{"compound": "ordered Sb2S1.5Te1.5", "space_group": "Cm, No. 8", "system": "nanosheet, 2-layer", "method": "r2SCAN", "computed band gap [eV]": 0.44}
{"compound": "AgCo2Ta", "space_group": "P4/mmm, No. 123", "system": "vanadium incorporated on the tantalum sublattice, 12.5% V-doped", "method": "PBEsol", "density of electronic states g(E) within roughly 0.4 eV on either side of the Fermi level [states/eV per atom]": 0.537}
{"compound": "BCa3N3", "space_group": "P4/mmm, No. 123", "system": "carbon incorporated on the nitrogen sublattice (5-fold site), 1/12 substitution", "method": "PBE", "remark": "doubtful", "total magnetization of the cell [μB]": 0.333, "highest spin moment of any atom [μB]": 0.057}
{"compound": "stishovite (SiO2)", "space_group": "P42/mnm", "system": "(110) surface, 6.0 Å film", "method": "PBE", "average nearest-neighbor distance [Å]": 1.710, "slab thickness between the outermost nuclei [Å]": 5.541, "minimum interatomic distance [Å]": 1.669}
{"compound": "(10-10) ordered Ge0.75Si0.25 surface", "space_group": "P63mc, No. 186", "system": "3.5 Å slab, dangling bonds saturated with H", "method": "PW91", "computed lowest direct band-gap energy E_dir [eV]": 1.644}
{"compound": "(100) As2Au2Sr surface", "space_group": "P4/nmm, No. 129", "system": "4.5 Å thick film", "method": "revPBE+D3(BJ)", "work function [eV]": 3.75}
{"compound": "(100) Cd2MgS3 surface", "space_group": "Pmn21, No. 31", "system": "6.1 Å thick film", "method": "PBEsol", "E_vac − E_CBM [eV]": 3.82}
{"compound": "(100) ordered PdGe0.5Si0.5 surface", "space_group": "P21, No. 4", "system": "14.8 Å thick film", "method": "PBE", "density of electronic states g(E) within roughly 0.2 eV on either side of the Fermi level [states/eV per atom]": 0.372}
{"compound": "ordered Sb2Se1.5S1.5", "space_group": "P2/m, No. 10", "method": "r2SCAN+rVV10", "E_form [eV per atom]": -0.28}
{"compound": "NbRu6Ti5", "space_group": "I4/mmm, No. 139", "system": "neutral titanium on the ruthenium site (next to 2 Nb and 6 Ti), 24 atoms per supercell, pure elements as reference", "method": "PET-MAD-S 1.6 (machine-learned potential)", "defect formation energy [eV]": 1.32}
{"compound": "SSeW", "space_group": "R3m, No. 160", "system": "nanosheet, number of layers: 1", "method": "MACE-MPA-0+D3(BJ) (machine-learned potential)", "cleaving energy [J/m²]": 0.53}
{"compound": "GaNb4Se8", "space_group": "F-43m", "system": "(001) surface, 5.2 Å film", "method": "LDA", "remark": "doubtful: it includes the strain energy of another functional's geometry", "surface energy [J/m²]": 0.61}
{"compound": "HfTiS4", "system": "neutral Ti vacancy in a sheet, 36-atom cell", "method": "PBE", "work function [eV]": 6.44}
{"compound": "HfZr2TiSe8", "space_group": "P2/m", "system": "sheet, 1 layer", "method": "rev-vdW-DF2", "E_form [eV per atom]": -1.21}
{"compound": "CrTaO4", "space_group": "Cmmm", "system": "(010) surface, 13.1 Å film", "method": "PBE", "work function [eV]": 5.19}
{"compound": "Se2Si", "space_group": "Fdd2, No. 43", "method": "LDA", "volume [Å^3/atom]": 25.9, "expt.": "Se2Si (Ibam): volume 28.25 Å³/atom (diffraction)"}